First-principles data

linear response in r²SCAN run on NbMg2B6 (P6/mmm) finished: dimensionless e-ph coupling constant = 0.46
PBEsol, Reuss's bound at 300 K run on delafossite CuGaO2 (R-3m) finished: Reuss lower bound on the bulk modulus at T = 300 K from GGA-PBEsol = 152.1 GPa; vs measured: bulk modulus = 202 GPa (delafossite, powder)
DFT (r2SCAN) run on VNb2B6 (R-3m) finished: density = 6.26 g/cm^3, cohesive energy of the solid = 6.81 eV/atom, density of states at the Fermi level = 0.302 per eV per atom
hybrid DFT (HSE06) run on HoAuS2 (R-3m) (remark: 4f levels left out) finished: calculated E_gap = 2.67 eV
DFT (r2SCAN) run on ZnLa2O2 (I4/mmm) finished: bulk elastic modulus = 57 GPa
DFT (r2SCAN) run on Sc3NiMgN4 (Cmcm) finished: bulk elastic modulus = 178 GPa
DFT (r2SCAN) run on LiSiC (P-3m1) finished: modulus of elasticity in shear = 50 GPa, modulus of elasticity = 119 GPa
HSE06 with spin-orbit coupling where it matters, over all directions run on ScAsSe2S (Pnma) finished: me* = 0.43 m_e
Boltzmann equation in PET-MAD, on a structure that the potential relaxed and DFT didn't run on CdGeAs2 (I-42d), temperature: 300, grain: 50 finished: coherence (tunnelling) conductivity normalised to total κL at 300 K (BTE, MLIP force constants) = 1.53 %, fraction of the scattering of heat-carrying phonons arising from four-phonon (4ph) processes at 300 K in a Boltzmann transport calculation with a machine learning interatomic potential (MLIP) = 11.3 %, Λ50 at 300 K (phonon BTE, MLIP) = 257.3 nm, lattice thermal conductivity along the a axis at 300 K from the Boltzmann transport equation with a machine learning interatomic potential = 8.21 W/(m·K), b-axis lattice thermal conductivity at 300 K (machine-learned interatomic potential, phonon BTE) = 8.21 W/(m·K), κL along c at 300 K (MLIP-BTE) = 8.40 W/(m·K); vs measured: thermal conductivity = 4.18 W/(m K) (single crystal, in the basal plane), thermal conductivity = 4.8 W/(m K)
DFT (r2SCAN) run on HfO2 (C2/m) finished: atomic volume = 14.5 A^3/atom; vs measured: HfO2 (P21/c): volume = 11.53 Å³/atom (diffraction)
r²SCAN+U run on delafossite CuAlO2 (R-3m) finished: magnetic moment per atom = 0.00 μB/atom
DFT (r2SCAN) run on PtNiO3(10-3) surface (P2_1/c) finished: surface energy σ = 1.54 J m⁻²